| Formula | Space group | System | experiment | Method | Remark | Result |
|---|---|---|---|---|---|---|
| chalcopyrite AgAlSe2 | I-42d | -0.8% uniaxial strain along [110] | unstrained AgAlSe2 (I-42d): band gap = 2.55 eV | r²SCAN0 | - | theoretical band-gap energy 3.29 eV |
| Pd$_{5}$Co | R32, No. 155 | (0001) in-plane biaxial strain of -2% | - | PBEsol+SOC | - | magnetic moment 0.63 μB per atom |
| Pb$_{3}$MgS$_{3}$Se | R3m, No. 160 | (0001) in-plane biaxial strain of +3% | - | DFT (r2SCAN) | - | (0001) out-of-plane strain -2.799 % |
| AgScCs$_{2}$H$_{6}$ | Fm$\bar{3}$m, No. 225 | - | - | BEEF-vdW | - | electron effective mass 1.60 m_e |
| SnInNiPd | P4mm, No. 99 | uniaxial strain ∥ [001]: -3.6% | - | hybrid DFT (HSE06) | - | theoretical band-gap energy 0.00 eV |
| Ni$_{6}$Fe$_{6}$CoMn$_{3}$ | I4mm, No. 107 | uniaxial strain ∥ [001]: +3% | - | DFT-PBEsol | - | a 4.834 angstrom; c-axis length 15.18 angstrom; theoretical density 8.527 g/cm3; average nearest-neighbor distance 2.415 angstrom; minimum distance from Mn to its nearest neighbors 2.417 angstrom; maximum distance from Mn to its first-shell neighbors 2.646 angstrom |
| Ni$_{4}$Pt$_{4}$Ta | I4/mmm, No. 139 | - | - | WC | - | theoretical band-gap energy 0.00 eV |
| CaC$_{2}$ | I4/mmm, No. 139 | (110) in-plane biaxial strain of -3.6% | - | GLLB-SC | doubtful | electron effective mass 0.44 m_e |
| rutile CuF$_{2}$ | P4$_{2}$/mnm, No. 136 | - | CuF2 (P21/c): volume = 11.57 Å³/atom (diffraction) | DFT (r2SCAN) | not the ground state | cell volume per atom 11.1 Å3/atom |
| Al$_{5}$Cu$_{2}$Ta | I4/mmm, No. 139 | - | - | MACE-MPA-0 (machine-learned potential) | - | single-crystal elastic constant C44 76.73 GPa; Poisson's ratio (Voigt–Reuss–Hill average) 0.302; speed of sound (longitudinal, polycrystalline) 6.012 km/s; transverse elastic wave velocity in the polycrystal 3.204 km/s; Debye temperature from elastic constants 437.8 K |
| V$_{2}$FeBaAgNaO$_{8}$ | P3m1, No. 156 | (0001) in-plane biaxial strain of +2% | - | DFT (r2SCAN) | doubtful: a missing or small moment may come from starting with too little spin, or none | theoretical minimum direct band gap 1.491 eV |
| AlIn$_{3}$N$_{3}$P | P3m1, No. 156 | - | - | MS2 | - | D(E) averaged from about 0.2 eV below to about 0.2 eV above E$_{F}$ 0.086 states/eV per atom |
| Au$_{2}$AgK$_{2}$FrP$_{2}$ | C2/m, No. 12 | - | - | DFT (r2SCAN) | - | theoretical density 6.335 g/cm3; average nearest-neighbor distance 2.831 angstrom; a 10.47 angstrom; b-axis length 6.325 angstrom; c-axis length 7.609 angstrom; lattice parameter β (conventional cell) 115.9 ° |
| KHg2PSe4 | I222 | - | - | WC | - | hole effective mass m$_{h}$* harmonically averaged over directions 0.329 m_e |
| NbS2 | R-3m | -2% uniaxial strain along [11-20] | - | rVV10 | - | cell volume per atom 20.2 Å3/atom |
| NbTa2SiC4 | P3m1 | - | - | hybrid DFT (HSE06) | - | formation enthalpy -0.03 eV atom⁻¹ |
| orthorhombic SiS2 | Ibam | -1.5% biaxial strain in the (010) plane | - | SevenNet-0+D3(BJ) (machine-learned potential) | - | strain energy E$_{s}$ 1.597 meV atom⁻¹; mean in-plane stress σ$_{∥}$ (positive = tensile) -0.733 GPa |
| Sc$_{4}$SbS$_{2}$ | Cmcm, No. 63 | -4.5% biaxial (001) strain at constant perpendicular cell length | - | hybrid DFT (HSE06) | - | theoretical band-gap energy 0.00 eV |
| Pb$_{2}$Li$_{2}$Se$_{3}$ | C2/m, No. 12 | - | - | DFT (r2SCAN) | - | Voigt–Reuss–Hill shear modulus 16.02 GPa; Young's modulus (Voigt–Reuss–Hill average) 39.09 GPa; Poisson's ratio (Voigt–Reuss–Hill average) 0.220; speed of sound (longitudinal, polycrystalline) 2.710 km/s; transverse elastic wave velocity in the polycrystal 1.624 km/s |
| WMo2 | P-1 | at 5 GPa | - | WC | - | theoretical band-gap energy 0.00 eV |
| ordered Hg$_{0.6}$Zn$_{0.4}$Se | Cm, No. 8 | - | - | PET-OMat-S (machine-learned potential) | - | formation enthalpy -0.39 eV atom⁻¹ |
| TiZr3O8 | P-4m2 | - | - | MACE-MPA-0 (machine-learned potential) | - | formation enthalpy -3.34 eV atom⁻¹ |
| Mo$_{3}$HfC$_{2}$N$_{2}$ | C2/m, No. 12 | - | - | PBEsol+DMFT | - | theoretical band-gap energy 0.00 eV |
| Al$_{2}$In$_{3}$P$_{2}$As$_{3}$ | Imm2, No. 44 | - | - | EV93 | - | electron effective mass 0.10 m_e |
| WMoHfN$_{3}$ | Imm2, No. 44 | at 7.5 GPa | - | DFT (r2SCAN) | - | a 2.862 angstrom; b-axis length 3.880 angstrom; c-axis length 11.76 angstrom; theoretical density 12.72 g/cm3; average nearest-neighbor distance 1.991 angstrom; minimum distance from N to its nearest neighbors 1.940 angstrom |
| In2Ga2Se3S | Fmm2 | - | - | PET-MAD-S 1.6 (machine-learned potential) | - | cell volume per atom 25.5 Å3/atom |
| Al$_{6}$C$_{3}$N$_{2}$ | R$\bar{3}$m, No. 166 | +1% uniaxial deformation along [1$\bar{1}$00], cell otherwise fixed | - | DFT-PBEsol | - | theoretical band-gap energy 0.00 eV |
| SnMg$_{2}$Si$_{2}$O$_{8}$ | C2/m, No. 12 | - | - | DFT-PBEsol | - | theoretical minimum direct band gap 3.797 eV |
| C$_{10}$H$_{8}$Br$_{2}$Cl$_{2}$N$_{2}$Pt | P$\bar{1}$, No. 2 | at 2 GPa | - | revTPSS | - | theoretical band-gap energy 1.90 eV |
| AlY$_{3}$O$_{6}$ | Cmc2$_{1}$, No. 36 | at 9 GPa | - | DFT-PBEsol | - | cell volume per atom 12.2 Å3/atom |
| TiPbAs$_{2}$O$_{8}$ | P$\bar{3}$, No. 147 | - | - | optB86b-vdW | - | hole effective mass m$_{h}$* harmonically averaged over directions 2.735 m_e |
| Al$_{2}$GaTl$_{2}$N$_{5}$ | I$\bar{4}$m2, No. 119 | - | - | hybrid DFT (HSE06) | - | theoretical minimum direct band gap 0.700 eV |